Computed values

monoclinic SnSi<sub>3</sub>CGe<sub>3</sub> (space group Cm, no. 8); DFT-PBE; energy of formation: 0.26 eV/atom
hexagonal lithium beryllium arsenide LiBeAs (space group P6<sub>3</sub>/mmc, no. 194); DFT-PBE; elastic constant C33: 44.96 GPa; elastic constant C44: 17.44 GPa; Poisson's ratio (Hill average): 0.208; longitudinal speed of sound in a polycrystal: 5.475 km/s; transverse speed of sound in a polycrystal: 3.323 km/s; elastic Debye temperature: 436.9 K
TaVMoO8 (space group Cm), +2% uniaxial strain along [001], other dimensions held; DFT-PBEsol; mean electron mass: 1.18 m_e
gallium sulfide GaS, isolated sheet; DFT-PBE; ionization energy: 6.28 eV
Cs3SbAsCl9 (space group P3m1, #156); DFT-PBE; density: 3.155 g/cm³; mean distance to the nearest neighbour: 2.805 Å; lattice constant a: 7.714 Å; lattice constant c: 9.340 Å; mean distance from the Cl site to its first shell of neighbours: 2.621 Å
TiIrSi4 (space group Amm2); SevenNet-l3i5 (machine-learned potential); energy of formation: -0.44 eV/atom
hexagonal FeNbS<sub>2</sub>Se<sub>2</sub> (space group P-6m2, no. 187); rVV10; net moment: 0.27 μB/atom
3C-SiC, 10 GPa; DFT-r2SCAN; volume: 9.9 Å³/atom; vs experimental value: SiC (F-43m) at ambient pressure: volume = 10.35 Å³/atom (diffraction)
NaBiPb2O6 (space group P4mm); SevenNet-0 (machine-learned potential); energy of formation: -1.03 eV/atom
trigonal Re<sub>2</sub>SSe<sub>3</sub> (space group P3m1, no. 156); DFT-PBE (remark: doubtful: it includes the strain energy of another functional's geometry); energy of formation: -0.11 eV/atom
orthorhombic lead sulfide PbS (space group Cmcm, no. 63); r2SCAN+rVV10; calculated smallest direct gap: 1.404 eV; vs experimental value: PbS (rocksalt, Fm-3m): smallest direct gap = 0.41 eV (300 K, direct)
rhombohedral magnesium zinc oxide MgZnO<sub>2</sub> (space group R3m, no. 160), -0.8% biaxial strain parallel to (0001); DFT-PBEsol; lattice constant a: 3.208 Å; lattice constant c: 15.80 Å; density: 4.303 g/cm³; mean distance to the nearest neighbour: 1.963 Å; shortest distance from O to its first shell of neighbours: 1.957 Å; longest distance from O to its first shell of neighbours: 1.979 Å
orthorhombic hafnium titanium niobium nitride Hf<sub>2</sub>TiNbN<sub>4</sub> (space group Pmmm, no. 47); AM05; volume: 10.8 Å³/atom
AgCu2Sb (space group R-3m), at 4.5 GPa; DFT-r2SCAN; density of states within about 0.2 eV of the Fermi level: 0.290 states/eV per atom
hexagonal WSSe (space group P-6m2, no. 187), 3 GPa; PBE+D3(BJ); change in volume: -4.594 %
rhombohedral yttrium scandium indium nitride YScIn<sub>2</sub>N<sub>4</sub> (space group R-3m, no. 166), ordered R-3m structure with 33% unlike-atom pairs; DFT-r2SCAN (remark: doubtful: it includes the strain energy of another functional's geometry); energy of formation: -1.01 eV/atom
tetragonal indium gallium scandium nitride InGa<sub>5</sub>Sc<sub>2</sub>N<sub>8</sub> (space group P-42m, no. 111); DFT-r2SCAN; volume: 12.6 Å³/atom
tetragonal Hf<sub>2</sub>GeSiO<sub>8</sub> (space group I-4, no. 82); DFT (LDA); calculated band gap: 4.39 eV
trigonal PbGe<sub>2</sub>C (space group P3m1, no. 156), 4 GPa; rev-vdW-DF2; density of states within about 0.2 eV of the Fermi level: 0.455 states/eV per atom; mean Fermi velocity: 7.284 10⁵ m/s
trigonal Zn<sub>2</sub>PI (space group P3m1, no. 156); MACE-MPA-0+D3(BJ) (machine-learned potential); elastic constant C44: 2.08 GPa; Poisson's ratio (Hill average): 0.388; longitudinal speed of sound in a polycrystal: 3.323 km/s; transverse speed of sound in a polycrystal: 1.422 km/s; elastic Debye temperature: 162.9 K
zinkosite (ZnSO<sub>4</sub>), -2% biaxial strain parallel to (100); PET-MAD-S 1.6 (machine-learned potential); energy relative to the unstrained cell: 3.204 meV/atom; mean in-plane stress, positive in tension: -2.286 GPa
Ge3N4 (space group P31c), +3% biaxial strain in the (11-20) plane; DFT-PBEsol; strain normal to the (11-20) plane: -2.153 %
Co3Pd (space group P-6m2); EAM (force field); volume: 12.2 Å³/atom
hexagonal Co-In-Tl compound Co<sub>4</sub>InTl (space group P-6m2, no. 187); CHGNet 0.3.0 (machine-learned potential); volume: 14.6 Å³/atom
orthorhombic Sn<sub>2</sub>GeSiO<sub>8</sub> (space group Pmmm, no. 47), +0.8% [100] uniaxial strain; DFT-PBE; lattice constant a: 3.056 Å; lattice constant b: 6.523 Å; lattice constant c: 6.537 Å; density: 5.940 g/cm³; mean distance to the nearest neighbour: 1.937 Å; shortest distance from Si to its first shell of neighbours: 1.904 Å
rhombohedral magnesium zinc tin oxide MgZnSn<sub>2</sub>O<sub>6</sub> (space group R3, no. 146), +2.4% biaxial strain parallel to (0001); rigid-ion Morse (force field); energy relative to the unstrained cell: 13.51 meV/atom; mean in-plane stress, positive in tension: 7.705 GPa
orthorhombic nickel palladium silicide NiPdSi<sub>2</sub> (space group Pmc2<sub>1</sub>, no. 26); DFT (LDA); volume: 13.0 Å³/atom
h-MgO (space group P63/mmc), +2.25% uniaxial strain along [0001], other dimensions held; HSE06@PBE; calculated band gap: 4.70 eV; vs experimental value: unstrained MgO (rock salt, Fm-3m): band gap = 7.7 eV
monoclinic Co-Ni-Al compound CoNi<sub>2</sub>Al<sub>3</sub> (space group P2/m, no. 10); EAM (force field); shear modulus (Hill average): 80.89 GPa; Young's modulus (Hill average): 206.9 GPa; highest zone-centre vibration of the computed cell: 391.8 cm⁻¹; energy relative to the P21/m order: 41.82 meV/atom
hexagonal scandium aluminum carbide ScAl<sub>3</sub>C<sub>3</sub> (space group P-6m2, no. 187); DFT-PBEsol (remark: without LO-TO splitting); top optical phonon: 715 cm-1
orthorhombic hafnium tantalum titanium nitride HfTaTiN<sub>3</sub> (space group Imm2, no. 44); SevenNet-0 (machine-learned potential); lowest optical phonon at the zone centre (negative if imaginary): -49.17 cm⁻¹
trigonal Li<sub>2</sub>AgHF<sub>2</sub> (space group P-3m1, no. 164), +1.5% biaxial strain parallel to (0001); WC; energy relative to the unstrained cell: 1.591 meV/atom; mean in-plane stress, positive in tension: 1.600 GPa